First-principles data

Within r2SCAN, S(N) (site 5 of 8) in ordered Sn0.5Ge2Si0.5N4 (space group Pm) (6.25% S) is found to have an a-axis length of 8.266 Å, a unit-cell parameter b of 3.159 Å, a c-axis length of 8.281 Å, a mean dopant-site bond length (CN = 3) of 2.323 Å and a relative change in volume per atom of 5.059 %.
S(P) (site 4 of 4) in Ga3P2Sb (space group P3m1) (1 in 12) was studied in PBE, where its a-axis length equals 4.073 Å, its c-axis length equals 19.99 Å, its mean dopant-site bond length (CN = 4) equals 2.547 Å and its relative change in volume per atom equals 0.736 %.
As(Sn) (next to 4 Hf, 4 Ni and 2 Ti) in ordered Hf0.5Ti0.5NiSn (space group Pmn21) (1 in 8) was studied in PBE, where its a-axis length equals 4.247 Å, its unit-cell parameter b equals 8.492 Å, its c-axis length equals 6.014 Å, its mean dopant-site bond length (CN = 10) equals 2.804 Å and its relative change in volume per atom equals -1.644 %.
Within r2SCAN+D3(BJ), Au(Cd) in PbCdTe2 (space group R3m) (1 in 7) is found to have an a-axis length of 4.527 Å, a c-axis length of 25.48 Å, a mean dopant-site bond length (CN = 4) of 2.693 Å and a relative change in volume per atom of -1.615 %.
Sc(Ti) in AlB2-type titanium diboride (1 in 8) was studied in r2SCAN, where its a-axis length equals 3.037 Å, its c-axis length equals 3.259 Å, its mean dopant-site bond length (CN = 12) equals 2.416 Å and its relative change in volume per atom equals 1.986 %.
Within PBE, PtNiSi2 (space group Pmn21) is found to have an a-axis length of 3.505 Å, a unit-cell parameter b of 5.410 Å, a c-axis length of 5.857 Å, a mass density of 9.268 g cm⁻³, a mean NN distance of 2.367 Å and a minimum atomic pair distance r_min of 2.363 Å.
Within PBEsol, Si2CGe (space group Pmn21) is found to have an a-axis length of 3.358 Å, a unit-cell parameter b of 7.188 Å and a c-axis length of 4.887 Å.
In the lab, PbF2 (Pnma) shows a = 6.447, b = 3.902, c = 7.651 Å (cotunnite (alpha), powder, 300 K, Pnma setting, x-ray diffraction, on the paper's own axes) and a density of 8.37 g/cm³ (α, PbCl2 type, X-ray). Within PBEsol, cotunnite-type lead fluoride is found to have an a-axis length of 6.398 Å, a unit-cell parameter b of 3.861 Å, a c-axis length of 7.651 Å, a mass density of 8.617 g cm⁻³, a mean NN distance of 2.438 Å and a minimum atomic pair distance r_min of 2.429 Å.
As measured, EuAu5 (P6/mmm) has a = 5.576, c = 4.575 Å (diffraction). EuAu5 (space group P6/mmm) was studied in PBEsol, where its a-axis length equals 5.524 Å, its c-axis length equals 4.605 Å, its mass density equals 15.51 g cm⁻³, its mean NN distance equals 2.846 Å and its mean nearest-neighbour (NN) distance of gold for a coordination number of 6 equals 2.785 Å.
Experimentally, CsBaI3 (phase not stated) has a density of 4.8 g/cm³ (single crystal, Eu-doped). Within r2SCAN, CsBaI3 (space group Pnma) is found to have an a-axis length of 9.326 Å, a unit-cell parameter b of 5.335 Å, a c-axis length of 20.42 Å, a mass density of 4.256 g cm⁻³, a mean NN distance of 3.540 Å and a minimum atomic pair distance r_min of 3.423 Å.
Pb(In) in ordered GaAl0.5In0.5O3 (space group R3) (1 in 4) was studied in PBEsol, where its a-axis length equals 5.118 Å, its c-axis length equals 13.48 Å, its mean dopant-site bond length (CN = 6) equals 2.318 Å and its relative change in volume per atom equals 1.206 %.
Within PBE, vanadium incorporated on the germanium sublattice in β-germanium nitride (space group P63/m) (1 in 12) is found to have an a-axis length of 8.183 Å, a c-axis length of 3.135 Å, a mean dopant-site bond length (CN = 4) of 1.869 Å and a relative change in volume per atom of 0.642 %.
Within rVV10, Bi substituting for Te in NbWSe3Te (space group P3m1) (11.1% Bi) is found to have an a-axis length of 3.454 Å, a c-axis length of 13.57 Å, a mean dopant-site bond length (CN = 3) of 3.091 Å and a relative change in volume per atom of -0.232 %.
Janus PtSSe (space group P3m1) was studied in PBE+D3(BJ), where its a-axis length equals 3.677 Å and its c-axis length equals 4.709 Å.
Within PBEsol, InGa2P3 (space group I-4m2) is found to have an a-axis length of 3.938 Å and a c-axis length of 16.83 Å.
HfSSe (space group P3m1) (under +1.5% of biaxial strain in the (0001) plane) was studied in PBE+D3(BJ), where its a-axis length equals 3.715 Å and its c-axis length equals 5.901 Å.
In3AlSb3As (space group Pmmm) was studied in PBE, where its a-axis length equals 4.053 Å, its unit-cell parameter b equals 5.886 Å and its c-axis length equals 8.893 Å.
Experiment gives ZnSnP2 (I-42d) a = 5.65, c = 11.3 Å (chalcopyrite, 298 K). chalcopyrite zinc tin phosphide (space group I-42d) was studied in r2SCAN, where its a-axis length equals 5.652 Å and its c-axis length equals 11.31 Å.
Within PBE, Fe substituting for Ti in ZrTiN2 (space group R-3m) (1 in 7) is found to have an a-axis length of 3.155 Å, a c-axis length of 15.19 Å, a mean dopant-site bond length (CN = 6) of 2.246 Å and a relative change in volume per atom of 0.185 %.
Measurements on Si (Fd-3m) find a = 5.431 Å (crystalline). Within r2SCAN, diamond cubic silicon is found to have an a-axis length of 5.444 Å.
Within r2SCAN, Ba(Cs) in vacancy-ordered double perovskite cesium hexachlorostannate (25% Ba) is found to have an a-axis length of 10.33 Å, a mean dopant-site bond length (CN = 12) of 3.550 Å and a relative change in volume per atom of -4.061 %.
Within PBE, Li2MnCl4 (space group Fmmm) is found to have an a-axis length of 7.265 Å, a unit-cell parameter b of 7.267 Å and a c-axis length of 10.48 Å.
Within PBEsol, Hf substituting for Ti in TiO2 (space group P3121) (1 in 9) is found to have an a-axis length of 5.766 Å, a c-axis length of 6.320 Å, a mean dopant-site bond length (CN = 4) of 1.934 Å and a relative change in volume per atom of 2.165 %.
Within PBE, ordered Hf0.5Zr0.5O2 (space group Pc) is found to have an a-axis length of 5.105 Å, a unit-cell parameter b of 5.075 Å, a c-axis length of 5.295 Å, a mass density of 8.079 g cm⁻³, a mean NN distance of 2.072 Å and an angle between the a and c axes of the conventional cell of 90.20 degrees.